Computed values

Formula & Space group & Case & Functional & Theoretical band gap [eV] & experimental value \\
\hline
heazlewoodite (trinickel disulphide) & - & (10-11) face, 12.0 Å slab & r2SCAN meta-GGA & 0.00 & bulk Ni3S2 (R32): band gap 0 eV (a metal, no gap) \\
trigonal Sn2W2S4Te3Se & #156 & - & DFT (PBEsol) & 0.00 & - \\
Ga2AlSb3 & P3m1 & (11-20) surface, 8.8 Å film & HSE06@PBE & 1.22 & - \\
rhombohedral Cs2ZnS2O6 & #166 & - & HSE06@PBE & 5.48 & - \\
tetragonal BaSrZrSnO6 & #82 & - & r2SCAN meta-GGA & 4.76 & - \\
Cs2NO8I & I-4m2 & - & DFT (PBEsol) & 0.00 & - \\
Nb5CN4 & I4/m & - & DFT (PBE) & 0.00 & - \\
monoclinic Pt6Li3Pd & #6 & - & DFT-LDA & 0.00 & - \\
rock salt zirconium(III) nitride (001) & - & 13.7 Å slab & r2SCAN+SOC & 0.00 & bulk ZrN (NaCl type, Fm-3m): band gap 0 eV (a metal, no gap) \\
orthorhombic V2RuCoGe2 (100) & #31 & 7.6 Å slab & DFT (PBEsol) & 0.00 & - \\
orthorhombic SrZrO3 (strontium zirconium trioxide) & #62 & (100) face, 5.8 Å slab & PW91 & 3.66 & - \\
hexagonal LiHg3 (0001) & #194 & 4.7 Å slab & WC & 0.00 & bulk LiHg3 (DO_19, P63/mmc): band gap 0 eV (a metal, no gap) \\
WMo & Cmmm & - & PBE+rVV10L & 0.00 & - \\
orthorhombic Cs2SnCl3I3 & #42 & - & r2SCAN meta-GGA & 1.12 & - \\
cubic SrTiO3 & Pm-3m & - & HSE06 hybrid DFT & 3.19 & band gap 3.25 eV (perovskite, ellipsometry) \\
trigonal SnGeSi (11-20) & #156 & film thickness: 4.2 Å, termination: H & DFT (PBE) & 2.00 & - \\
monoclinic ordered Ge0.4Si0.6 (001) & #12 & film thickness: 10.6 Å, termination: H & PBE0@PBE & 2.57 & - \\
pyrite-type ruthenium(IV) sulfide & - & - & HSE06 hybrid DFT & 1.77 & band gap 1.4 eV \\
Hf2NbZr3C3N3 & P31m & - & DFT (PBE) & 0.00 & - \\
trigonal HfSSe & #156 & ultrathin sheet, layer count 2 & HSE06 hybrid DFT & 1.35 & - \\
rhombohedral InAlO3 & #161 & - & HSE06@PBE & 4.03 & - \\
CdZnAlGa3O8 & R3m & - & PBE0@PBE & 4.64 & - \\
orthorhombic Zn3O2S & #44 & - & HSE06@PBE & 1.59 & - \\
cubic rubidium tetrahydridoborate (001) & #216 & 7.0 Å slab & HSE06 hybrid DFT & 6.69 & - \\